## In3Al2NP4 [No. 160]
rSCAN results
remark: doubtful: it includes the strain energy of another functional's geometry
ΔE_f: -0.44 eV atom⁻¹

## La2RhGa [No. 38]
SevenNet-l3i5 (machine-learned potential) results
remark: doubtful: it relaxed to a cell whose proportions differ from the given one's by over 8%
ΔE_f: -0.72 eV atom⁻¹

## GaRh3 [I4/mmm]
r²SCAN results
ΔE_f: -0.35 eV atom⁻¹

## B5N2As3 [No. 160]
SevenNet-0 (machine-learned potential) results
remark: doubtful: it relaxed to a cell whose proportions differ from the given one's by over 8%
ΔE_f: 0.14 eV atom⁻¹

## SrNiZnGe2 [No. 107]
r²SCAN+rVV10 results
ΔE_f: -0.40 eV atom⁻¹

## SrMgAg2AlIn [No. 12]
PBEsol results
ΔE_f: -0.27 eV atom⁻¹

## CsSrCO3F [No. 187]
vdW-DF2 results
ΔE_f: -2.68 eV atom⁻¹

## LaMgAg [No. 139]
WC results
ΔE_f: -0.18 eV atom⁻¹

## InGaAl3Sb5 [No. 44]
LAK results
remark: doubtful: it includes the strain energy of another functional's geometry
ΔE_f: -0.25 eV atom⁻¹

## Ge2SSe [R-3m]
SCAN+rVV10 results
ΔE_f: -0.22 eV atom⁻¹

## Al4SbN3 [No. 4]
PET-OMAD-S+D3(BJ) (machine-learned potential) results
ΔE_f: -0.85 eV atom⁻¹

## KAg2SbSe4 [No. 121]
LDA results
remark: doubtful: it includes the strain energy of another functional's geometry
ΔE_f: -0.27 eV atom⁻¹

## SnPb4S2Se3 [No. 44]
LDA results
remark: doubtful: it includes the strain energy of another functional's geometry
ΔE_f: -0.54 eV atom⁻¹

## TiCu [No. 51]
LDA results
remark: doubtful: it includes the strain energy of another functional's geometry
ΔE_f: -0.08 eV atom⁻¹
expt.: TiCu (P4/nmm): formation enthalpy = -22.2 kJ/mol (powder, calorimetry)

## Ni5Si [No. 65]
LDA results
ΔE_f: -0.36 eV atom⁻¹

## Ti6C [No. 65]
MS-PBEl results
ΔE_f: -0.22 eV atom⁻¹

## ScIn3AlN5 [No. 160]
HSE06 results
ΔE_f: -0.52 eV atom⁻¹

## TiZn2Ge [No. 123]
HSE06 results
ΔE_f: -0.30 eV atom⁻¹

## Zr4Te3S [No. 6]
HSE06 results
ΔE_f: -1.14 eV atom⁻¹

## Ca2IrB [No. 160]
PBEsol results
ΔE_f: -0.38 eV atom⁻¹

## In3GaAl3P7 [No. 160]
r²SCAN results
ΔE_f: -0.52 eV atom⁻¹

## Pt2AgCu5 [No. 123]
MS1 results
ΔE_f: -0.07 eV atom⁻¹

## Mg2LiGaS4 [I-42m]
r²SCAN results
ΔE_f: -1.43 eV atom⁻¹

## V2WC2 [No. 160]
r²SCAN results
ΔE_f: -0.44 eV atom⁻¹